Computed values

1. Zr33PdAu11C30 in P-3, (0001) surface: PET-MAD adsorption energy of intact H$_{2}$O from a machine-learned potential, with geometries optimized by the same potential -0.30 eV
2. orthorhombic K$_{4}$AgBiSe in Imma, orthorhombic: r2SCAN+rVV10 G 8 GPa, elastic modulus 22 GPa
3. tetragonal BaLaAlTiO$_{6}$ in P4$_{2}$/mmc, tetragonal: DFT-HSE06 computed bandgap 4.40 eV
4. hexagonal NaW$_{3}$C$_{2}$N$_{2}$ in P6$_{3}$/mmc, hexagonal: the RPA on formation and cohesion (on r2SCAN's orbitals) formation energy in the random phase approximation -0.31 eV/atom, RPA atomization energy per atom 6.57 eV/atom
5. cubic Rh$_{2}$Pd$_{6}$ZnIn$_{7}$ in Fd$\bar{3}$m, cubic: r2SCAN+rVV10 computed bandgap 0.00 eV
6. cubic TlMg$_{12}$Zn$_{3}$Se$_{16}$ in I$\bar{4}$3m, cubic, (110) slab: DFT-r2SCAN E$_{vac}$ − E$_{VBM}$ 5.47 eV
7. tetragonal Li$_{2}$ZnGeSe$_{4}$ in I$\bar{4}$, tetragonal: r2SCAN+rVV10 G 18 GPa, elastic modulus 46 GPa
8. La3SbTe2 in P-3m1: r2SCAN+rVV10 magnetic moment 0.00 μ_B/atom
9. hexagonal LiMgSb in P6$_{3}$mc, hexagonal, (10$\bar{1}$1) slab: r2SCAN+rVV10 surface energy per unit area 0.64 J/m²
10. Rh2RuS4 in C2/m: r2SCAN+rVV10 heat of formation -0.56 eV/atom
11. orthorhombic Cs$_{3}$LiCu$_{2}$Te$_{2}$S in Cmcm, orthorhombic: r2SCANh heat of formation -0.94 eV/atom
12. orthorhombic Os$_{3}$Ir$_{7}$Al$_{11}$ in Cmmm, orthorhombic: DFT-r2SCAN magnetic moment 0.00 μ_B/atom
13. cubic Sc$_{3}$Cu$_{2}$ZnN in Fd$\bar{3}$m, cubic: DFT-PBEsol average volume per atom 14.4 A^3/atom
14. Li3La3W2O12 in Ia-3d: DFT-r2SCAN B$_{0}$ 126 GPa
15. cubic Zn$_{3}$MoN$_{4}$ in P$\bar{4}$3m, cubic: DFT-HSE06 computed direct gap E$_{g}$^dir 3.18 eV, calculated density 5.96 g/cm³
16. rhombohedral neodymium aluminate, (10$\bar{1}$4) slab, slab: large: the study of adsorption in HSE06+D4 (starting from r2SCAN's structures) ΔE$_{ads}$(OH) at the HSE06-D4 level 1.13 eV
17. orthorhombic magnesium tungstate in Cmcm, orthorhombic: r2SCAN+U G 45 GPa, elastic modulus 109 GPa
18. tetragonal ordered In$_{0.2}$Al$_{0.8}$N in I$\bar{4}$, tetragonal: DFT-r2SCAN computed direct gap E$_{g}$^dir 3.40 eV [expt.: In0.2Al0.8N (alloy, P63mc): band gap 4.44 eV (film, in the basal plane, 300 K, spectroscopic ellipsometry)]
19. PbLu5Y6O18 in Pm: DFT-r2SCAN average volume per atom 14.6 A^3/atom
20. monoclinic Zr$_{6}$N$_{5}$ in C2/m, monoclinic: DFT-r2SCAN calculated density 7.06 g/cm³, energy relative to competing phases 0 meV atom⁻¹, cohesive energy 7.08 eV/atom, electronic density of states at the Fermi level N(E$_{F}$) 0.38 per eV per atom
21. monoclinic Fe$_{3}$NiPt$_{2}$ in C2/m, monoclinic: DFT-r2SCAN heat of formation -0.21 eV/atom
22. orthorhombic PtZn$_{3}$ in Pmmn, orthorhombic, (001) slab: DFT-r2SCAN surface energy per unit area 1.01 J/m²
23. LiLa3N in Pm-3m: r2SCAN+rVV10 average volume per atom 27.2 A^3/atom
24. scheelite-type PuGeO$_{4}$: r2SCAN+rVV10 (remark: the magnetic order is undecided) magnetic moment 0.00 μ_B/atom